Computed values

GGA-PBE run on LiSr₂CBr in P4/mmm, No. 123 finished: E_form = -0.38 eV/atom
PBEsol+D3(BJ) run on Ga₂Pb in P3̄m1, No. 164 finished: E_form = 0.08 eV/atom
DFT-LDA run on KAlF₄ in I4̄m2, No. 119 (remark: doubtful: it includes the strain energy of another functional's geometry) finished: E_form = -3.42 eV/atom
vdW-DF-C09 run on Bi₂SbTe₃ in P3m1, No. 156 (remark: doubtful: it includes the strain energy of another functional's geometry) finished: E_form = -0.17 eV/atom
r2SCAN meta-GGA run on Li₂MnF₆ in Cmmm, No. 65 (remark: doubtful: it includes the strain energy of another functional's geometry) finished: E_form = -2.82 eV/atom
GGA-PBE run on Cd₃S₂Se in P3̄m1, No. 164 finished: E_form = -0.48 eV/atom
SCAN run on TeO₂Se in P4/mmm, No. 123 (remark: doubtful: it includes the strain energy of another functional's geometry) finished: E_form = -0.15 eV/atom
GGA-PBEsol run on Sb₄Ga₃BN₈ in Pm, No. 6 (remark: doubtful: it includes the strain energy of another functional's geometry) finished: E_form = 0.01 eV/atom
GGA-PBEsol run on ordered Hf₀.₂₅Zr₀.₇₅O₂ in R3̄m, No. 166 finished: E_form = -3.55 eV/atom
PBE+D3(BJ) run on TaWSe₄ in P6̄m2, No. 187 finished: E_form = -0.67 eV/atom
revPBE run on KAg₃O₂ in P3̄m1, No. 164 finished: E_form = -0.36 eV/atom
GGA-PBE run on Sc₄Al₃Ru in Im3̄m, No. 229 finished: E_form = -0.51 eV/atom
GGA-PBEsol run on InNbTe4 in Imma finished: E_form = -0.23 eV/atom
r2SCAN+rVV10 run on ordered WSe₀.₅Te₁.₅ in P3̄m1, No. 164 (remark: doubtful: it includes the strain energy of another functional's geometry) finished: E_form = -0.18 eV/atom
GGA-PBE run on ordered In₀.₅Ga₀.₅Bi in P3m1, No. 156 finished: E_form = 0.02 eV/atom
GGA-PBEsol run on ordered Mg₀.₂₅Zn₀.₇₅O in Cm, No. 8, Cm atomic arrangement with 46% mixed pairs finished: E_form = -1.80 eV/atom
GGA-PBEsol run on LiCaPb in P6̄m2, No. 187 finished: E_form = -0.51 eV/atom
GGA-PBE run on La₃Ir₈Ag in R3m, No. 160 (remark: doubtful: it includes the strain energy of another functional's geometry) finished: E_form = -0.40 eV/atom
rVV10 run on ordered Al₀.₅Ga₀.₅As in P3̄m1, No. 164 finished: E_form = -0.03 eV/atom
r2SCAN meta-GGA run on GaAl₂As₃ in Imm2, No. 44 finished: E_form = -0.57 eV/atom
DFT-LDA run on Ce₂ZrS₆ in P3̄m1, No. 164 finished: E_form = -1.76 eV/atom
r2SCAN+rVV10 run on ordered Ta₀.₅Nb₀.₅N in Pm, No. 6 (remark: doubtful: it includes the strain energy of another functional's geometry) finished: E_form = -1.45 eV/atom
PET-OMAD-S (machine-learned potential) run on tetragonal K2SnBr6 in P4/mnc finished: E_form = -1.31 eV/atom; vs experiment: K2SnBr6 (P21/c): formation enthalpy -1214 kJ/mol (at 298 K, by solution calorimetry)
PET-MAD-S 1.6 (machine-learned potential) run on Cu₂SbBr in P3m1, No. 156 (remark: doubtful: it includes the strain energy of another functional's geometry) finished: E_form = -0.06 eV/atom